DFT results

[DFT (r2SCAN)] Gd-211 (Gd211): formation energy = -2.91 eV/atom
[rev-vdW-DF2] CuTbTe2 in P3m1, #156: formation energy = -0.88 eV/atom
[DFT (r2SCAN)] IrPt15Se16 in Fmmm, #69: formation energy = -0.34 eV/atom
[DFT (r2SCAN)] In2Hg3S6 in R3, #146: formation energy = -0.45 eV/atom
[r2SCAN+rVV10] AsSe2 in C2, #5: formation energy = -0.10 eV/atom
[DFT-PBEsol] Tb16LiP15 in Im-3m, #229: formation energy = -1.53 eV/atom
[r2SCAN+rVV10] RbPaF6 in Cmme: formation energy = -3.79 eV/atom
[hybrid DFT (HSE06)] Sn16CdCu12Ca3O48 in Fm-3, #202: formation energy = -1.47 eV/atom
[r2SCAN+rVV10] CdMg3Te4 in P-4m2, #115: formation energy = -0.90 eV/atom
[r2SCAN+U] olivine-type MnCaGeO4: formation energy = -2.46 eV/atom
[DFT (r2SCAN)] V2Zr2C3 in C2/m, #12: formation energy = -0.81 eV/atom
[DFT (r2SCAN)] Zr5Si3N in P63/mcm, #193: formation energy = -1.17 eV/atom
[DFT (r2SCAN)] Al6Cu3Co in P3m1, #156: formation energy = -0.31 eV/atom
[r2SCAN+rVV10] Rh2MgSb in Fm-3m, #225, spin-unpolarized: formation energy = -0.54 eV/atom
[DFT (r2SCAN)] Sc4Ca3O9 in R3, #146: formation energy = -3.55 eV/atom
[DFT (r2SCAN)] HgRuSc2 in P4/mmm, #123: formation energy = -0.62 eV/atom
[HSEsol] Cd8Si8Sb15S in C2: formation energy = 0.03 eV/atom
[r2SCAN+rVV10] CaZn in Pm-3m: formation energy = -0.22 eV/atom
[r2SCAN+rVV10] δ-SnAu: formation energy = -0.14 eV/atom; vs experimental value: formation enthalpy = -30.5 kJ/mol (at 273 K, by metal solution calorimetry)
[HSE06+D3] SnPb3Te4 in P4/mmm, #123: formation energy = -0.40 eV/atom
[DFT (r2SCAN)] Tm2BaSe4 in Pnma, #62: formation energy = -2.30 eV/atom
[rev-vdW-DF2] Pt11GeS24 in R-3, #148: formation energy = -0.41 eV/atom
[r2SCAN+rVV10] BiPtSb in P213, #198: formation energy = -0.39 eV/atom
[r2SCAN+rVV10] Sr2HfS4 in Pbam: formation energy = -2.20 eV/atom
[DFT (r2SCAN)] Al4SnC4 in P63mc: formation energy = 0.04 eV/atom
[DFT (r2SCAN)] In5Ag2Sr in Immm, #71: formation energy = -0.27 eV/atom
[DFT (r2SCAN)] Zn2Cd2TeSe3 in C2, #5: formation energy = -0.73 eV/atom
[DFT (r2SCAN)] InScN2 in Pmma, #51: formation energy = -1.00 eV/atom
[DFT (r2SCAN)] NaCsS in P4/nmm, #129: formation energy = -1.29 eV/atom
[hybrid DFT (HSE06)] Zr3SiO8 in I-42m, #121: formation energy = -3.39 eV/atom
[r2SCAN+rVV10] Sc3LaTe6 in P21/c, #14: formation energy = -1.55 eV/atom
[DFT (r2SCAN)] AlGeTe3 in P-31m, #162: formation energy = -0.30 eV/atom